Simulation summary

1. Co3PdMn2 (Amm2): PET-OMat-S (machine-learned potential) volume 11.6 Å³/atom
2. CBrN (I4mm, No. 107): rVV10 mean electron effective mass 0.68 m_e
3. Cu2SiSe4 (I-42m), +2.4% biaxial strain in the (110) plane, other dimensions held: HSE06 density of states within about 0.2 eV of the Fermi level 0.676 states/eV per atom
4. Ge2ZrSnO6 (P4/mmm, No. 123): HSE06 formation energy -1.53 eV/atom
5. gallium indium nitride (Ga6In2N) (Fm-3m, No. 225): TM volume 18.3 Å³/atom
6. Ni3AgSn3 intermetallic (Cm, No. 8): HSE06 density of states within about 0.2 eV of the Fermi level 0.362 states/eV per atom
7. CuInSn intermetallic (P4/nmm, No. 129): PBEsol volume 20.9 Å³/atom
8. CoFe intermetallic (Pmma, No. 51): r²SCAN (remark: not the ground state) theoretical band gap 0.00 eV; vs observed: CoFe (phase not stated): band gap = 0 eV (metallic, no gap)
9. alpha-MnMoO4-type chromium vanadate, P = 1.5 GPa: PBEsol volume 11.4 Å³/atom; vs observed: CrVO4 (C2/m) at ambient pressure: volume = 11.66 Å³/atom (293 K, diffraction)
10. Li4SnSiS6 (P1, No. 1), ε = +4.5% along [100], all other strain components zero: HSE06 mean distance to the nearest neighbour 2.279 Å, shortest distance from S to its first shell of neighbours 2.081 Å, longest distance from S to its first shell of neighbours 2.685 Å
11. H3CdSCl3 (Pm, No. 6): LDA (remark: doubtful: it relaxed to a cell whose proportions differ from the given one's by over 8%) volume 16.7 Å³/atom
12. lanthanum bismuth selenide (La3BiSe2) (P-3m1, No. 164), P = 1.5 GPa: HSE06 theoretical band gap 0.00 eV
13. cadmium selenide (R-3m, No. 166), same cell size and shape as CdTe: M06-SX mean electron effective mass 0.13 m_e; vs observed: unstrained CdSe (wurtzite, P63mc): electron mass = 0.13 m_e (300 K)
14. Nb2MoIr intermetallic (P4/mmm, No. 123): PBEsol theoretical band gap 0.00 eV
15. gadolinium iron garnet (Gd3Fe5O12): PBEsol (remark: doubtful: the run may have ended in a false, metastable or unconverged electronic or spin state) formation energy -2.13 eV/atom
16. ScAsS4 (I-4, No. 82): PBEsol lowest optical phonon at the zone centre (negative if imaginary) 90.31 cm⁻¹
17. indium gallium aluminum antimonide (InGa3AlSb5) (Cm, No. 8), -1.5% uniaxial strain parallel to [1-100]: LDA volume 29.1 Å³/atom
18. TiMoCN (R3m, No. 160): LDA density of states within about 0.2 eV of the Fermi level 0.386 states/eV per atom, mean Fermi velocity 5.372 10⁵ m/s
19. Ni2CoCuSn4 intermetallic (P-3m1, No. 164): PBEsol bulk modulus 122 GPa
20. VMnCoPt (Pmmm): LDA volume 11.7 Å³/atom
21. α-lithium nitride, +2% (0001) biaxial strain, out-of-plane dimension fixed: r2SCAN+D4 lowest optical phonon at the zone centre (negative if imaginary) 60.43 cm⁻¹, mean electronic relative permittivity 5.124, long-wavelength refractive index (mean over directions) 2.264; vs observed: unstrained Li3N (P6/mmm): refractive index = 2.12 (at 589 nm)
22. RhCo4Ga5 (P4/mmm): SevenNet-l3i5 (machine-learned potential) bulk modulus 183 GPa
23. B3 beryllium sulfide, +1.5% (111) biaxial strain, out-of-plane dimension fixed: WC energy relative to the unstrained cell 4.377 meV/atom, mean in-plane stress, positive in tension 3.495 GPa, hole mass (harmonic mean over directions) 0.482 m_e
24. zirconium dialuminide (P6_222, No. 180): PBEsol volume 18.8 Å³/atom
25. C6H16Cu2N2O12 (P-1, No. 2), P = 0.5 GPa: MACE-MPA-0+D3(BJ) (machine-learned potential) (remark: without LO-TO splitting) highest zone-center phonon frequency 3375 cm-1
26. nickel germanide (Ni5Ge) (Cmmm, No. 65): optPBE-vdW (remark: doubtful: it includes the strain energy of another functional's geometry) formation energy -0.12 eV/atom
27. C4H5BrN2O (P-1), at 4 GPa: LDA volume 8.6 Å³/atom; vs observed: C4H5BrN2O (P-1) at ambient pressure: volume = 11.53 Å³/atom (293 K, diffraction)
28. magnesium copper zinc phosphide (Mg3Cu2Zn2P4) (P-3m1, No. 164): PET-MAD-S 1.6 (machine-learned potential) formation energy -0.47 eV/atom
29. SnGeSSe (Pm, No. 6), under +1.5% shear between [100] and [001]: r2SCAN+rVV10 hole mass (harmonic mean over directions) 0.774 m_e, energy relative to the unstrained cell 0.395 meV/atom, shear stress 0.333 GPa
30. LiAg3 intermetallic (Pm-3m, No. 221), same cell size and shape as PtAg3: vdW-DF-cx density of states within about 0.2 eV of the Fermi level 0.275 states/eV per atom, mean Fermi velocity 10.04 10⁵ m/s, shear modulus (Hill average) 29.22 GPa, Young's modulus (Hill average) 78.27 GPa, elastic constant C11 98.63 GPa, elastic constant C12 72.32 GPa
31. calcium silver germanide (Ca2AgGe2) (C2/m, No. 12): r²SCAN formation energy -0.61 eV/atom
32. BaMnAlIn2 intermetallic (P4/mmm, No. 123): PBEsol bulk modulus 66 GPa